DFT results

- Ga3Ge2As3 (I213): HSE06 calculated E_gap 0.2 eV
- Ba4AsTe2Br (I4/mmm): HSE06 calculated E_gap 1.3 eV
- orthorhombic SrB4O7 (Pmn2_1, No. 31): HSE06 calculated E_gap 9.2 eV; vs expt.: optical gap 10.33 eV (orthorhombic Pmn21, optical absorption edge)
- trigonal Na5TlC12(BH4)2 (P-3m1, No. 164): r²SCAN+rVV10 calculated E_gap 0.0 eV
- orthorhombic Cs15Ca16CrI16Br32 (Fmm2, No. 42): r²SCAN0 calculated E_gap 4.3 eV
- hexagonal CaSiTeO6 (P-6c2, No. 188): HSE06 calculated E_gap 5.3 eV
- orthorhombic BaCuInS3 (Cmcm, No. 63): r2SCAN calculated E_gap 0.7 eV
- AuTaS3 (Cmcm): HSE06 with spin-orbit coupling calculated E_gap 0.3 eV